{"compound": "Mo1 N2 Ti1", "space_group": "P-6m2", "system": "biaxial ε∥ = +0.8%, (0001) plane", "method": "GGA-PBEsol", "cell volume per atom [Å3/atom]": 9.8}
{"compound": "antiperovskite Co3SnC", "space_group": "Pm-3m", "method": "GGA-PBE", "cell volume per atom [Å3/atom]": 11.3}
{"compound": "S3 Se1 Sn2", "space_group": "Imm2", "system": "biaxial ε∥ = +1.5%, (001) plane", "method": "GGA-PBEsol", "cell volume per atom [Å3/atom]": 24.3}
{"compound": "Fe3 Ge5 La2", "space_group": "Ibam", "method": "GGA-PBE", "cell volume per atom [Å3/atom]": 17.9}
{"compound": "N2 Ta1 W1", "space_group": "P-6", "method": "GGA-PBEsol", "cell volume per atom [Å3/atom]": 11.0}
{"compound": "MnS", "space_group": "P63/mmc", "system": "at 7.5 GPa", "method": "GGA-PBEsol", "cell volume per atom [Å3/atom]": 12.3, "experiment": "MnS (F-43m) at ambient pressure: volume 21.95 Å³/atom (diffraction)"}
{"compound": "Ge1 S4 Y2", "space_group": "I-4m2", "system": "uniaxial strain ∥ [001]: +1.5%", "method": "GGA-PBE", "cell volume per atom [Å3/atom]": 24.1}
{"compound": "copper scandium oxide", "space_group": "P4/mmm", "method": "LDA", "cell volume per atom [Å3/atom]": 9.9, "experiment": "CuScO2 (P63/mmc): volume 12.79 Å³/atom (250 K, diffraction)"}
{"compound": "příbramite (copper antimony diselenide)", "space_group": "Pnma", "system": "biaxial ε∥ = +1.2%, (010) plane", "method": "PET-MAD-S 1.6 (machine-learned potential)", "cell volume per atom [Å3/atom]": 24.6}
{"compound": "C3 Ta2 V1", "space_group": "P-6", "method": "r2SCAN+rVV10", "cell volume per atom [Å3/atom]": 11.1}
{"compound": "Hf3 N2 O3", "space_group": "Cmcm", "system": "under an applied pressure of 6 GPa", "method": "GGA-PBE", "cell volume per atom [Å3/atom]": 13.6}
{"compound": "SnGe3", "space_group": "R3m", "system": "+1% biaxial strain in the (0001) plane", "method": "SevenNet-0 (machine-learned potential)", "cell volume per atom [Å3/atom]": 27.2}
{"compound": "C2 Nb1 Ta1", "space_group": "P4/mmm", "method": "r²SCAN", "cell volume per atom [Å3/atom]": 11.2}
{"compound": "Al3Cu", "space_group": "Pm-3m", "method": "WC", "cell volume per atom [Å3/atom]": 14.8}
{"compound": "pseudobrookite ferric titanate", "system": "biaxial ε∥ = +3%, (100) plane", "method": "rigid-ion Morse (force field)", "cell volume per atom [Å3/atom]": 11.4, "experiment": "unstrained Fe2TiO5 (Cmcm): volume 11.32 Å³/atom (diffraction)"}
{"compound": "As1 Br1 Mg2", "space_group": "R3m", "method": "PET-OMat-S+D3(BJ) (machine-learned potential)", "cell volume per atom [Å3/atom]": 27.9}
{"compound": "W2MoN3", "space_group": "P-6m2", "method": "r²SCAN", "cell volume per atom [Å3/atom]": 10.2}
{"compound": "Cs1 O8 P2 Sb1", "space_group": "P-3", "system": "uniaxial strain ∥ [0001]: +1.6%", "method": "optB88-vdW", "cell volume per atom [Å3/atom]": 15.9, "experiment": "unstrained Cs1 O8 P2 Sb1 (P-3): volume 15.50 Å³/atom (293 K, diffraction)"}
{"compound": "Al1 K1 O6 Zr2", "space_group": "Amm2", "method": "r²SCAN", "cell volume per atom [Å3/atom]": 18.0}
{"compound": "Cl2 Sb2 Sc1 Ta1", "space_group": "P2/m", "system": "under an applied pressure of 8 GPa", "method": "PBE+D3(BJ)", "cell volume per atom [Å3/atom]": 20.1}
{"compound": "Pb4 S1 Se3", "space_group": "Pmm2", "system": "relaxed from a Pmm2 structure", "method": "LDA", "cell volume per atom [Å3/atom]": 26.4}
{"compound": "Ge4 Si3 Sn1", "space_group": "Amm2", "system": "under an applied pressure of 3 GPa", "method": "GFN1-xTB (tight binding)", "cell volume per atom [Å3/atom]": 23.2}
{"compound": "Al1 Ga2 In1 O6", "space_group": "Cm", "method": "SevenNet-l3i5 (machine-learned potential)", "cell volume per atom [Å3/atom]": 11.6}
{"compound": "Bi1 Pt2 Sb1 Y2", "space_group": "R3m", "method": "rev-vdW-DF2", "cell volume per atom [Å3/atom]": 24.9}